Calculated properties

[LDA] GeBiSbTe4 (space group R3m), sheet, 2 layers (remark: doubtful): VBM depth below vacuum = 4.44 eV
[PET-OMat-S (machine-learned potential)] hexagonal VSi2(0001), film thickness 10.5 Å: surface formation energy = 1.98 J m⁻²
[r2SCAN] CuAu-ordered Ga2PAs: incompressibility = 80 GPa
[PBE] RuCoNiSi6 (space group Imm2), (100) surface, 7.6 Å film: density of states within about 0.2 eV of the Fermi energy = 0.496 states/eV per atom
[SevenNet-l3i5 (machine-learned potential)] SnPb2S3(110) (space group No. 139), film thickness 11.9 Å: surface formation energy = 0.08 J m⁻²
[r2SCAN] HfZrCN (space group No. 160): density of states within about 0.4 eV of the Fermi energy = 0.219 states/eV per atom
[LAK] MgCd4Se3Te2(11-20) (space group No. 160), film thickness 8.8 Å: calculated direct gap Eg,dir = 2.096 eV
[PET-OMAD-S+D3(BJ) (machine-learned potential)] ScGaN2(10-10) (space group No. 166), film thickness 3.6 Å: surface formation energy = 2.31 J m⁻²
[PBE] BiSbBr6, sheet: VBM depth below vacuum = 6.88 eV
[LDA] Bi4S3Te3, 2D sheet: VBM depth below vacuum = 5.97 eV
[PBE] Ga5Al3N8 (space group No. 156), Hg(Ga) center (site 2 of 5), 1 out of 15: unit cell dimension a = 3.196 angstrom, unit-cell parameter c = 20.87 angstrom, average nearest-neighbor distance at the 4-coordinate dopant site = 2.232 angstrom, lattice volume change on a per-atom basis = 1.701 %
[PET-OMAD-S (machine-learned potential)] rock-salt SrTe: volume = 36.1 Å³ per atom
[PBEsol] L10 PdNi (space group P4/mmm), (110) surface, 9.4 Å film: total magnetic moment per atom = 0.57 μ_B/atom
[PBE] W2CO(11-20) (space group No. 156), film thickness 4.4 Å: vacuum work function = 3.53 eV
[PBE0@PBE] Al5GaN6 (space group No. 157), C(N) center (site 2 of 3), dopant: C, 5.56%: calculated widest DOS gap near the Fermi level EF = 3.006 eV, calculated energy gap between occupied and unoccupied states = 1.946 eV, total spin magnetic moment of the cell = 1 μB, highest spin moment of any atom = 0.173 μB
[PBE+D3(BJ)] Sb2SSeI2 (space group Pmc21): enthalpy of formation = -0.51 eV/atom
[PBEsol] Si2GeC (space group No. 115): crystal density = 3.921 g/cm3, nearest-neighbor distance averaged over all atoms = 2.061 angstrom, mean separation ⟨d⟩ between carbon and its 4 closest neighbors = 1.978 angstrom, mean separation ⟨d⟩ between germanium and its 4 closest neighbors = 2.311 angstrom
[PET-OMat-S (machine-learned potential)] Ni2InSb(100) (space group No. 31), film thickness 5.7 Å: surface formation energy = 1.05 J m⁻²
[PBE0@PBE] Sb2SeTe2 (space group No. 1), Se(i)[0] center, 30-atom host supercell: calculated widest DOS gap near the Fermi level EF = 1.271 eV, calculated energy gap between occupied and unoccupied states = 1.271 eV; vs measured: undoped Sb2SeTe2 (alloy, R-3m): band gap = 0.42 eV (98 K, FTIR)
[PBEsol+D3] SrGaGeH (space group No. 156), Na(Sr) center, 1 out of 9 (remark: doubtful: it includes the strain energy of another functional's geometry): ΔE_sub = 2.16 eV
[PBEsol] Sn2GeSi (space group No. 160): volume = 27.7 Å³ per atom
[HSE06] GeSi2N4 (space group No. 6), V(Ge)[0] center (site 1 of 2), 28-atom host supercell (remark: doubtful): calculated widest DOS gap near the Fermi level EF = 2.356 eV, total spin magnetic moment of the cell = 4 μB
[r2SCAN] HfZrO4 (space group No. 88): maximum phonon frequency at Γ (simulation cell) = 712.2 cm⁻¹, alloy formation enthalpy from the P42/nmc parent compounds ZrO2 and HfO2 = 0.419 meV atom⁻¹
[PBEsol] Ga2AsN (space group No. 8): enthalpy of formation = -0.29 eV/atom
[PBE+D3(BJ)] W2S3Te (space group No. 31), 2D sheet, 2 monolayers: nearest-neighbor distance averaged over all atoms = 2.459 angstrom, vertical distance between the top and bottom atoms = 9.960 angstrom, average interlayer spacing = 6.433 angstrom
[LDA] NaLiS2(010) (space group No. 12), film thickness 9.2 Å: electron affinity = 3.69 eV
[PBE] KPt2Se3 (space group No. 166), Cu(Pt) center (6-fold site), 1 out of 8 (remark: doubtful): total spin magnetic moment of the cell = 1 μB, highest spin moment of any atom = 0.175 μB
[r2SCAN] 6H-ZnS(10-10), film thickness 7.7 Å: nearest-neighbor distance averaged over all atoms = 2.216 angstrom, film thickness (nucleus to nucleus) = 7.105 angstrom, shortest interatomic distance = 2.078 angstrom
[PET-MAD-S 1.6 (machine-learned potential)] TiMo3CN3 (space group No. 156): elastic constant C44 = 164.8 GPa, Poisson's ratio from the Hill-averaged bulk and shear moduli = 0.253
[LDA] Y4P3S (space group Pm-3m): enthalpy of formation = -1.93 eV/atom
[SevenNet-0 (machine-learned potential)] wurtzite InN (space group P63mc), O substituting for N, 1 in 18: ΔE_sub = -2.58 eV
[LDA] alpha-cristobalite-like CO2(100), film thickness 4.0 Å: electron affinity = 3.63 eV